First-principles data

CsTl4I5 (cesium thallium iodide) in Immm, No. 71, (010) slab, 10.6 Å thick layer by DFT-PBEsol => ionization energy 5.08 eV
Pt-Ni compound PtNi3 in R-3m, No. 166, (11-20) slab, 7.8 Å thick layer by DFT-PBEsol => mean distance to the nearest neighbour 2.397 Å, distance between the film's outermost nuclei 6.694 Å, shortest distance between two atoms 2.327 Å
Li2RuSnO6 (lithium ruthenium tin oxide) in Pnn2, No. 34, (100) slab, 7.4 Å thick layer by DFT-PBEsol => work function 5.96 eV
La2Cu2O5 (lanthanum copper oxide) in Pbam, No. 55 by DFT (r2SCAN) => volume 12.4 Å³ per atom; vs experimental value: volume 12.52 Å³/atom (296 K, diffraction)
D022 NbPd3 in I4/mmm, No. 139, Sr replacing Nb, on 1 of 9 sublattice sites by vdW-DF => density of states within about 0.4 eV of the Fermi level 0.508 states/eV per atom
ordered In0.4Al0.6P0.2As0.8 in Cm, No. 8, (010) slab, 4.1 Å thick layer by hybrid DFT (HSE06) => mean distance to the nearest neighbour 2.405 Å, distance between the film's outermost nuclei 3.059 Å, shortest distance between two atoms 2.287 Å
Sr2HfTe4 (strontium hafnium telluride) in Pbam, No. 55, (010) slab, 13.1 Å thick layer by hybrid DFT (HSE06) => computed band gap 1.44 eV
Y2Pt6Al in C2/m, (001) surface, 12.0 Å film by DFT-PBEsol => surface energy 1.05 J/m²
Au-Cu-In compound AuCu2In4 in C2/m, No. 12, (100) slab, 10.7 Å thick layer by HISS => work function 4.28 eV
Zr-Rh-Ga compound ZrRhGa in P-62m, No. 189 by DFT-PBEsol => volume 16.5 Å³ per atom
Y2IrSi (yttrium iridium silicide) in C2, No. 5, Pt replacing Ir, on 1 of 7 sublattice sites by DFT-PBEsol => density of states within about 0.4 eV of the Fermi level 0.729 states/eV per atom
In6GaP3As4 in R3m, No. 160 by MACE-MPA-0+D3(BJ) (machine-learned potential) => bulk modulus 64 GPa
wolframite-type nickel(II) molybdate in P2/c, No. 13, Zr replacing Ni, on 1 of 4 sublattice sites by DFT-PBEsol (remark: not the ground state) => substitution energy -6.52 eV
ordered Sn0.125Si0.375Ge0.5 in Pm, No. 6, P replacing Ge (site 6 of 8), on 1 of 16 sublattice sites by DFT-PBEsol => computed gap between filled and empty levels 0.000 eV
Rb2Mg2BiAs (rubidium magnesium bismuth arsenide) in Imma, No. 74 by hybrid DFT (HSE06) => formation energy -0.65 eV per atom
Ca2AlSi (calcium aluminum silicide), film with its surfaces parallel to the (010) planes, roughly 11 angstroms thick, using the ordered phase's crystallographic axes, outermost calcium atoms replaced by lithium by DFT (LDA) => work function 3.76 eV
Ta-Mo compound Ta2Mo3 in I4/mmm, No. 139, neutral Mo on the Ta site, supercell of 25 atoms, under molybdenum-rich conditions by SOGGA (remark: doubtful: it includes the strain energy of another functional's geometry) => formation energy -0.03 eV
Ta3W2Mo3 in Immm by DFT-PBEsol (remark: without LO-TO splitting) => highest zone-center phonon 250 cm⁻¹
ordered Mg0.625Cd0.375S in P-4, No. 81, neutral Cd on the Mg site (site 4 of 4), vs. pure elements, 32 atoms/cell by WC (remark: doubtful: it includes the strain energy of another functional's geometry) => formation energy 1.61 eV
CdSnHg2Se4 (cadmium tin mercury selenide) in Pmn21, No. 31, (110) slab, 11.4 Å thick layer by hybrid DFT (HSE06) => surface energy 0.06 J/m²
Fe-Pd-Ni compound FePdNi4 in C2/m, No. 12, (110) slab, 12.8 Å thick layer by hybrid DFT (HSE06) => magnetic moment 1.16 μB per atom
NaCaP in F-43m by DFT (LDA) => electron effective mass 0.69 electron masses
zircon scandium orthovanadate by DFT-PBEsol => electron effective mass 1.04 electron masses
Ta-Nb-Co compound Ta2Nb5Co6 in R-3m, No. 166, (10-11) slab, 12.6 Å thick layer by hybrid DFT (HSE06) => work function 4.21 eV
ordered HfS0.25Se1.5Te0.25 in P3m1, No. 156, neutral vacant Se site (site 5 of 6), vs. pure elements, 36 atoms/cell by optB88-vdW (remark: doubtful: it includes the strain energy of another functional's geometry) => formation energy 3.82 eV
Sr-Y-Ir compound SrYIr4 in F-43m, No. 216, La replacing Sr, on 1 of 4 sublattice sites by BLYP => density of states within about 0.4 eV of the Fermi level 0.753 states/eV per atom
LaAgMoWO8 in I-4, No. 82 by DFT-PBEsol => formation energy -2.24 eV per atom
MgSc2Pd3 in P4/mmm, neutral Sc vacancy, 24-atom cell by optB86b-vdW => density of states within about 0.4 eV of the Fermi level 0.560 states/eV per atom
ordered CaCuP0.5As0.5 in P-6m2, No. 187, neutral Cu on the Ca site, vs. pure elements, 24 atoms/cell by PBEsol+D3 (remark: doubtful: it includes the strain energy of another functional's geometry) => formation energy 3.69 eV
ZnGePAs in Cc, No. 9, (010) slab, 11.8 Å thick layer by WC (remark: doubtful: it includes the strain energy of another functional's geometry) => surface energy 0.77 J/m²
Cs2NaAsBr6 in Fm-3m, No. 225, neutral vacant Br site, periodic cell with 30 atoms by DFT-PBEsol => computed widest gap near the Fermi level 1.469 eV, computed gap between filled and empty levels 0.503 eV
Ni-Rh-Pd compound Ni2Rh2Pd in Immm, No. 71 by hybrid DFT (HSE06) (remark: doubtful: the cell isn't fully relaxed) => density of states within about 0.4 eV of the Fermi level 0.463 states/eV per atom, spin polarisation near the Fermi level -53.42 %, largest spin moment on one atom 1.241 μB, energy of mixing from Rh4Pd and Ni4Pd in the Immm structure -64.42 meV/atom